Calculated properties

Task: estimate the DFT (r2SCAN) result for MgZn₂In₂O₆ [R3m] (-1% biaxial strain in the (11-20) plane).
Answer: lowest Γ-point phonon frequency excluding acoustic modes (imaginary reported as negative) 56.05 cm^-1, mean high-frequency relative permittivity 4.067 and isotropically averaged refractive index n(λ → ∞) 2.017

Experimentally, Al2Cu (I4/mcm) has a volume of 14.96 Å³/atom (diffraction).
Task: estimate the EAM (force field) result for θ-Al2Cu [I4/mcm].
Answer: average volume per atom 15.8 Å³ per atom

Task: estimate the PET-OMAD-S (machine-learned potential) result for Co4Ni4AsP3 [I4mm].
Answer: average volume per atom 11.2 Å³ per atom

Q: What does DFT (r2SCAN) give for ordered Sn₀.₅Si₀.₅O₂ [Pnc2]?
A: The conduction-band effective mass is 0.30 m_0.

Q: What does DFT-PBEsol give for Ba₂InPO₆ [Fm-3m] (+0.75% biaxial strain in the (001) plane)?
A: The lowest Γ-point phonon frequency excluding acoustic modes (imaginary reported as negative) is 134.5 cm^-1.

Task: estimate the HISS result for BaV₂PdO₈ [P-3].
Answer: computed smallest valence-to-conduction band gap at the same k-point 4.201 eV

Task: estimate the hybrid DFT (HSE06) result for Cd₃Al₃Sb₃SO₂ [Cm].
Answer: average volume per atom 24.0 Å³ per atom

When unstrained CaMoO4 (I41/a) is measured, the band gap is 4.76 eV (single crystal, optical absorption edge).
Task: estimate the r²SCAN0 result for scheelite-type CaMoO₄ (+3% uniaxial strain along [110]).
Answer: computed band gap Eg 6.07 eV

Task: estimate the PET-OMat-S (machine-learned potential) result for Hg₃MgZn₃Se₇ [P1].
Answer: vt (polycrystal) 1.779 km/s and Debye temperature from elastic constants 197.9 K

Q: What does PET-OMat-S (machine-learned potential) give for NaTlSe₂ [R-3m]?
A: The K0 is 32 GPa.

Q: What does DFT-PBEsol give for Ba₂CaSb₂ [P-3m1]?
A: The stiffness matrix element C33 is 49.64 GPa, the stiffness matrix element C44 is 14.77 GPa, the ν_VRH is 0.348, the longitudinal wave velocity of the polycrystalline aggregate is 2.991 km/s, the vt (polycrystal) is 1.443 km/s and the Debye temperature from elastic constants is 141.8 K.

Q: What does vdW-DF2 give for CoAsS4 [C2/m] (remark: without LO-TO splitting)?
A: The highest Γ-point phonon frequency is 324 cm^-1.